r²SCAN run on intermetallic BaAg (010) [Pnma] finished: γ_surf = 0.49 J/m2
B3LYP-D3(BJ) saddle energies with OrbMol vibrations in transition-state theory and a hole-coating simulation run on GeH2Me(OMe), 250 °C finished: log₁₀ of the exposure needed for conformal coating of the hole (Pa·s) = 8.16
r²SCAN+rVV10 run on tantalum antimonide (TaSb) [P-6m2] finished: density = 12.09 g/cm^3, energy above the convex hull of competing phases = 221 meV/atom, cohesive energy (E_coh) = 5.56 eV/atom, D(E_F) = 0.14 per eV per atom
DD-r²SCANH with spin-orbit coupling run on Be7Te5Se2 [P21] finished: DD-r2SCANH minimum direct gap minus fundamental gap = 0.14 eV
r²SCAN+rVV10 run on Ce7N8Te2 [C2/m] finished: calculated lowest direct bandgap = 1.15 eV
GGA-PBE run on intermetallic Ba2Ce4Rh11 (0001) [P-3m1] finished: E_vac − E_F = 1.91 eV
r²SCAN run on zirconium copper silicide (ZrCuSi2) [P4/nmm] finished: enthalpy of formation = -0.54 eV/atom
PBE+D3 run on lanthanum zirconium tantalum oxide (LaZrTaO6) [P312] finished: calculated energy gap = 4.20 eV
r²SCAN run on beta-brass (CuZn) finished: enthalpy of formation = -0.11 eV/atom [measured: formation enthalpy = -23.45 kJ/mol (β′, 298 K)]
r²SCAN+rVV10 run on Hf2Se (dihafnium selenide) [P6_3/mmc], (0001) surface finished: γ_surf = 1.52 J/m2
HSE run on cesium calcium hydride (Cs2CaH4) [I4/mmm] finished: calculated energy gap = 4.05 eV
r²SCAN run on Eu2ThO4Se [P4/mmm] finished: density = 8.04 g/cm^3, energy above the convex hull of competing phases = 38 meV/atom, cohesive energy (E_coh) = 6.30 eV/atom, D(E_F) = 0.47 per eV per atom
HSE run on sodium yttrium indium bromide (NaYIn2Br6) [P2_1/c] finished: calculated energy gap = 3.90 eV
DD-r²SCANH with spin-orbit coupling run on cesium zinc oxide (Cs2ZnO2) [I4/mmm] finished: DD-r2SCANH minimum direct gap minus fundamental gap = 0.05 eV
HSE (33% exact exchange) defect and phase energies in mass action run on ZnTe, doped with 10^18.85 cm⁻³ P, grown at 1000 °C with anion share 0.7 finished: supersaturation Δμ = -0.0825 eV
r²SCAN+rVV10 run on half-Heusler HfPdSn [F-43m] finished: average volume per atom = 20.9 Å³/atom [measured: volume = 20.83 Å³/atom (diffraction)]
GGA-PBE run on intermetallic BaGa (010) [Cmcm] finished: γ_surf = 0.26 J/m2
r²SCAN run on Li3AgTe2 [Ia-3] finished: density = 4.55 g/cm^3, energy above the convex hull of competing phases = 3 meV/atom, cohesive energy (E_coh) = 2.94 eV/atom
r²SCAN run on actinium platinum phosphide (AcPtP) [P6_3/mmc], (10-12) surface finished: γ_surf = 0.94 J/m2
PBEsol run on defect configuration 941622 of polar orthorhombic HfO2, formed by introducing 1 aluminum and 3 hydrogen atoms and removing 1 hafnium finished: energy relative to the starting structure = -1.01 eV
r²SCAN run on BaPdH [Cmcm], (150) surface (remark: perhaps lowered by a distortion) finished: γ_surf = 0.35 J/m2
r²SCAN run on RbBeBO3 [P-6] finished: magnetization M = 0.00 μB per atom
LDA run on Zr in Al at 520 °C and +1 GPa (remark: positive pressure is hydrostatic tension) finished: energy barrier for exchange = 1.08 eV, attempt frequency = 5.35 THz, activation energy for solute diffusion = 1.83 eV, log10 solute diff. coeff. (cm2/s) = -13.24
r²SCAN run on Si: silicon with 1 B added and 2 Si removed, structure 0d16e6 finished: energy relative to the starting structure = -3.51 eV